Computed values

## Ru2TaTi [P4/mmm, No. 123], at p = 2 GPa
DFT-PBE results
density of states within about 0.2 eV of the Fermi level: 0.812 states/eV per atom
mean Fermi velocity: 3.036 10⁵ m/s

## Au2Cs2Br3Cl3 [Fmm2, No. 42]
DFT-PBEsol results
lattice constant a: 10.71 Å
lattice constant b: 10.92 Å
lattice constant c: 10.67 Å
density: 5.353 g/cm³
mean distance to the nearest neighbour: 2.656 Å

## Ga2PI [R3m, No. 160]
DFT (LDA) results
remark: doubtful: it includes the strain energy of another functional's geometry
formation energy: -0.20 eV/atom

## Ge2Si [C2/m, No. 12]
GFN1-xTB (tight binding) results
calculated band gap: 0.27 eV

## Sc4ZnCdO8 [F-43m, No. 216]
DFT-PBEsol results
calculated smallest direct gap: 3.034 eV

## 1T-TaSe2 [P-3m1, No. 164]
DFT-PBEsol results
density of states within about 0.2 eV of the Fermi level: 0.507 states/eV per atom
mean Fermi velocity: 5.413 10⁵ m/s

## PtCo2Fe [Cm, No. 8]
DFT-PBE results
density of states within about 0.4 eV of the Fermi level: 1.099 states/eV per atom
spin polarisation near the Fermi level: -57.10 %
largest spin moment on one atom: 2.812 μB

## HfO2 [P42/nmc, No. 137]
MS2 results
formation energy: -3.49 eV/atom
expt.: HfO2 (phase not stated): formation enthalpy = -271.1 kcal/mol, or -3.919 eV/atom (298 K)

## FeB-type TiSi [Pnma], -1.5% uniaxial strain along [001]
DFT-PBE results
density of states within about 0.2 eV of the Fermi level: 0.300 states/eV per atom
energy relative to the unstrained cell: 3.019 meV/atom
uniaxial stress, positive in tension: -4.191 GPa

## MgZnO2 [R-3m], +3.6% shear strain between [11-20] and [1-100]
DFT-PBE results
hole mass (harmonic mean over directions): 1.166 m_e
energy relative to the unstrained cell: 3.767 meV/atom
shear stress: 3.390 GPa

## FeBiO3 [R3c, No. 161], (0001) plane strained biaxially by +1%, remaining dimensions unchanged
DFT-PBEsol results
remark: not the ground state
magnetic moment: 0.66 μB/atom
expt.: FeBiO3 (perovskite): saturation moment per atom = 0.01 μB (in a saturating field, 5 K, weak ferromagnetism of canted antiferromagnet, epitaxial film, SQUID magnetometry)

## InCuAg2 [I-4m2, No. 119]
MACE-MPA-0 (machine-learned potential) results
bulk modulus: 80 GPa

## ordered Ta0.5Nb0.5Al3 [C2/m, No. 12], +2.4% axial strain along [001] at fixed cross-section
DFT-r2SCAN results
mean distance to the nearest neighbour: 2.713 Å
shortest distance from Ta to its first shell of neighbours: 2.718 Å
longest distance from Ta to its first shell of neighbours: 2.927 Å

## Ru3Mn [P4/mmm, No. 123], constrained to the MnFe3 lattice
DFT-PBEsol results
magnetic moment: 0.53 μB/atom

## VRbO2F2 [Pnma, No. 62]
PBE+U results
lattice constant a: 8.348 Å
lattice constant b: 6.767 Å
lattice constant c: 8.441 Å

## Pb2SnTiO6 [P21/c], -1.5% biaxial strain in the (001) plane
DFT-PBEsol results
longest distance from Pb to its first shell of neighbours: 2.891 Å
strain normal to the (001) plane: 1.335 %

## TaO2F [P42/mmc], -1.6% biaxial strain in the (100) plane
HSE06@PBE results
calculated smallest direct gap: 4.455 eV
expt.: unstrained TaO2F (Pm-3m): optical gap = 4.1 eV (powder, diffuse reflectance)

## delafossite InCuO2 [R-3m, No. 166], (11-20) biaxial strain, ε = -1.6%
PBEsol+D3 results
lowest optical phonon at the zone centre (negative if imaginary): 112.0 cm⁻¹

## ScInO3 [R3c], +1% biaxial strain in the (10-10) plane, other dimensions held
MACE-MPA-0 (machine-learned potential) results
lowest optical phonon at the zone centre (negative if imaginary): 129.4 cm⁻¹

## BiSbSeTe2 [C2/m], -1.5% biaxial strain in the (100) plane
PET-MAD-S 1.6+D3(BJ) (machine-learned potential) results
energy relative to the unstrained cell: 2.645 meV/atom
mean in-plane stress, positive in tension: -0.925 GPa

## Co9MoTa2 [R3m, No. 160]
EAM (force field) results
shear modulus (Hill average): 55.46 GPa
Young's modulus (Hill average): 152.0 GPa
elastic constant C11: 277.4 GPa
elastic constant C12: 191.3 GPa
elastic constant C13: 125.5 GPa
elastic constant C33: 316.2 GPa

## Ca2SrF6 [I4/mmm, No. 139], (001) biaxial strain, ε = -1%
DFT-PBE results
strain normal to the (001) plane: 0.572 %

## fluorite-type LaH2
DFT-r2SCAN results
volume: 15.2 Å³/atom
expt.: volume = 15.09 Å³/atom (diffraction)

## CrSrOF4 [Fdd2, No. 43]
DFT-r2SCAN results
largest spin moment on one atom: 2.140 μB

## A-type La2O3
CHGNet 0.3.0 (machine-learned potential) results
shear modulus (Hill average): 17.34 GPa
Young's modulus (Hill average): 49.52 GPa
elastic constant C11: 168.8 GPa
elastic constant C12: 120.6 GPa
elastic constant C13: 84.46 GPa
elastic constant C33: 133.8 GPa

## SnHfO4 [Cmmm, No. 65], uniaxial strain ∥ [010]: -1%
rSCAN results
hole mass (harmonic mean over directions): 1.673 m_e

## NiF2, freestanding sheet
DFT-HSE06 results
calculated band gap: 6.11 eV

## L10 PtFe, at p = 20 GPa
MEAM (force field) results
volume: 12.4 Å³/atom
expt.: PtFe (P4/mmm) at ambient pressure: volume = 13.80 Å³/atom (diffraction)

## AlGa3P2As2 [Amm2, No. 38], uniaxial strain ∥ [010]: +1.2%
GFN1-xTB (tight binding) results
volume: 22.8 Å³/atom

## Nb7ZrN8 [C2/m, No. 12]
PET-OMAD-S (machine-learned potential) results
remark: without LO-TO splitting
highest zone-center phonon: 608 cm-1

## Ti2ZrN3 [Immm, No. 71], (001) biaxial strain, ε = +1%
WC results
density of states within about 0.2 eV of the Fermi level: 0.430 states/eV per atom

## Bi4Mg4YbSr [C2/m, No. 12]
DFT-PBEsol results
electron effective mass: 0.03 m_e